DFT results

Cs3RbCa4As2Sb2 (I4mm)
functional: DFT (PBEsol)
mean electron effective mass: 0.22 m_e

rhombohedral Hg2Zn3SSe4 (R3m, rhombohedral)
functional: DFT (PBEsol)
shear modulus (Hill average): 21.06 GPa
Young's modulus (Hill average): 56.57 GPa
elastic constant C11: 91.17 GPa
elastic constant C12: 43.66 GPa
elastic constant C13: 41.05 GPa
elastic constant C33: 108.8 GPa

rhombohedral Ga4C3 (R-3m, rhombohedral), -1.6% biaxial strain in the (0001) plane
functional: hybrid DFT (HSE06)
volume: 12.0 Å³/atom

wurtzite boron monophosphide, -3% biaxial strain in the (0001) plane
functional: DFT (r2SCAN)
energy relative to the unstrained cell: 34.38 meV/atom
mean in-plane stress, positive in tension: -16.54 GPa

Hf3ZrCN3 (Pmmm)
functional: hybrid DFT (HSE06)
theoretical band gap: 0.00 eV

tetragonal Sc3InN4 (I4/mmm, tetragonal), at 3 GPa
functional: DFT (r2SCAN)
change in volume: -1.419 %

cubic tantalum(III) nitride (Pm-3m, cubic), on the lattice of WN
functional: hybrid DFT (HSE06)
theoretical band gap: 0.00 eV
measured: unstrained TaN (ε, hexagonal B35): band gap = 0 eV (a metal, no gap)

CuAu-ordered copper aluminium disulphide, at 9 GPa
functional: DFT (r2SCAN)
remark: without LO-TO splitting
highest zone-center phonon frequency: 498 cm-1
measured: CuAlS2 (I-42d) at ambient pressure: highest zone-centre phonon = 446 cm⁻¹ (single crystal, 300 K, Raman scattering)

rhombohedral indium metal (R-3m, rhombohedral)
functional: vdW-DF-C09
volume: 26.3 Å³/atom
measured: In (I4/mmm): volume = 26.02 Å³/atom (diffraction)

MgBe2ZnS4 (P-42m), -1% biaxial strain in the (001) plane
functional: SOGGA
theoretical smallest direct gap: 2.887 eV

YbMn2Sb2 (P-3m1)
functional: DFT (PBEsol)
remark: without LO-TO splitting
highest zone-center phonon frequency: 229 cm-1

trigonal MgCdSSe (P3m1, trigonal), -1% biaxial strain in the (0001) plane
functional: DD-PBE0
theoretical band gap: 2.54 eV

tetragonal In8NP7 (P-4m2, tetragonal)
functional: DFT (r2SCAN)
theoretical band gap: 0.33 eV

monoclinic Sn3PbS2Se2 (C2/m, monoclinic)
functional: MACE-MPA-0 (machine-learned potential)
formation energy: -0.45 eV/atom

orthorhombic Bi2OS2 (Ibam, orthorhombic), +3% shear strain between [100] and [001]
functional: r2SCAN+D3(BJ)
theoretical smallest direct gap: 1.823 eV
measured: Bi2OS2 (P4/nmm): optical gap = 0.99 eV (from a Tauc plot that assumes a direct transition, at an unstated temperature, by diffuse reflectance, on a powder)

tetragonal YIr2GeP (I4mm, tetragonal)
functional: DFT (PBEsol)
volume: 16.3 Å³/atom